First-principles data

formula	symmetry	system	theory	remark	ω_max(Γ) [1/cm]	experiment
MoTi3Si2Ge2	#25	-	PBEsol	without LO-TO splitting	403	-
LaCuGa6	P4/mmm	-	PET-OMAD-S (machine-learned potential)	without LO-TO splitting	255	-
trigonal silver fulminate (AgNCO)	#148	pressure: 4 GPa	r2SCAN	without LO-TO splitting	2204	-
BaCaS2	R-3m	+0.8% biaxial strain in the (0001) plane	PET-MAD-S 1.6 (machine-learned potential)	without LO-TO splitting	250	-
CuZrGe2	#129	-	HSE12s	without LO-TO splitting	247	-
CIN	#160	pressure: 3 GPa	HSE06+D3	without LO-TO splitting	2312	CIN (R3m) at ambient pressure: highest zone-centre phonon = 2172 cm⁻¹ (78 K, Raman)
AlPtRhTi	#119	using the TiCoPtAl cell parameters	r2SCAN	without LO-TO splitting	374	-
AlGaScN3	#44	-	r2SCAN	without LO-TO splitting	653	-
CuSrBa	#107	-	PBEsol	without LO-TO splitting	115	-
MgCd2S2Te	#156	-	PBEsol	without LO-TO splitting	297	-
CaPt2GaGe	I4mm	-	PET-OMat-S (machine-learned potential)	without LO-TO splitting	249	-
Sr6S5Se	#12	(001) biaxial strain, ε = +0.75%	MACE-MPA-0 (machine-learned potential)	without LO-TO splitting	216	-
BiY6O12	#148	under uniaxial strain of -0.8% in the [0001] direction	PBEsol	without LO-TO splitting	619	-
CuPd2In	Fm-3m	on the lattice of HfPd2In	PET-OMAD-S (machine-learned potential)	without LO-TO splitting	136	-
Sr3SeO6	#148	-	PBEsol	without LO-TO splitting	705	-
ordered Si0.125Ge0.875	#115	-	PBEsol	without LO-TO splitting	389	-